Calculated properties

formula  space group  system  method  remark  top optical phonon [cm⁻¹]  experiment
LaYBi$_{2}$  R-3m, rhombohedral  +1% biaxial strain in (10-10), no Poisson relaxation  DFT (PBEsol)  without LO-TO splitting  153  -
MgCu$_{2}$SiS$_{4}$  I-42m, tetragonal  -  DFT-LDA  without LO-TO splitting  513  -
TiNb$_{2}$Si$_{2}$C$_{5}$  R3m, rhombohedral  lattice fixed to that of HfNb$_{2}$Si$_{2}$C$_{5}$  DFT (PBEsol)  without LO-TO splitting  708  -
Cu$_{2}$HgGeSTe$_{2}$Se  Cm, monoclinic  -  r2SCAN meta-GGA  without LO-TO splitting  317  -
double perovskite Ba$_{2}$LuSbO$_{6}$  -  -  r2SCAN meta-GGA  without LO-TO splitting  757  -
Pt3ZnO6  Cmmm  -  r2SCAN meta-GGA  without LO-TO splitting  742  -
palmierite-type Ba$_{3}$P$_{2}$O$_{8}$  -  +6.75% [1-100]/[11-20] shear strain  r2SCAN meta-GGA  without LO-TO splitting  1047  unstrained Ba3P2O8 (R-3m): highest zone-centre phonon = 1043 cm⁻¹ (powder, Raman)
2H delafossite AgAlO$_{2}$  -  +1% uniaxial deformation along [0001]  DFT (PBEsol)  without LO-TO splitting  774  unstrained AgAlO2 (3-layer polytype, R-3m): highest zone-centre phonon = 711 cm⁻¹ (powder, Raman)
ordered CdSe$_{0.2}$Te$_{0.8}$  R3m, rhombohedral  -2% biaxial strain parallel to (0001)  DFT (PBEsol)  without LO-TO splitting  187  -
TaRuCo  P6$_{3}$/mmc, hexagonal  9 GPa  r2SCAN meta-GGA  without LO-TO splitting  288  -
HfRhNiCu  Pmmm, orthorhombic  -1.6% biaxial strain parallel to (001)  PET-OMat-S (machine-learned potential)  without LO-TO splitting  232  -
MgZr$_{3}$  Pmm2, orthorhombic  -  EAM (force field)  without LO-TO splitting  304  -